- orthorhombic KLaHf2O6 (potassium lanthanum hafnium oxide) (Pmm2, orthorhombic): PBEsol mean electron mass 0.63 electron masses
- orthorhombic Sc2TaNbO8 (scandium tantalum niobium oxide) (Pmmm, orthorhombic), 1 + 1 superlattice: PBE hole mass (harmonic mean over directions) 2.209 m_e
- trigonal YSc2N3 (yttrium scandium nitride) (P-3m1, trigonal): HSE06 (remark: doubtful: the step to a band edge, which was taken from another method's bands, may not hold here) calculated band gap 0.90 eV
- tetragonal BiOCl (P4/nmm, tetragonal): SevenNet-0 (machine-learned potential) (remark: doubtful: it relaxed to a cell whose proportions differ from the given one's by over 8%) volume 21.1 Å³ per atom [measured: volume = 18.49 Å³/atom (293 K, diffraction)]
- hexagonal TiMoSi2 (titanium molybdenum silicide) (P-6m2, hexagonal): LDA density of states within about 0.4 eV of the Fermi level 0.595 states/eV per atom
- InTe (indium telluride), atomically thin sheet, two layers, turned 180°, Te over Te: PBE+D3 ionization potential 5.19 eV
- Cu2NiSn (Cmcm): LDA volume 13.0 Å³ per atom [measured: Cu2NiSn (Fm-3m): volume = 13.26 Å³/atom (diffraction)]
- rhombohedral BiScO3 (bismuth scandium oxide) (R3c, rhombohedral): RPBE (remark: doubtful: it includes the strain energy of another functional's geometry) energy of formation -2.18 eV per atom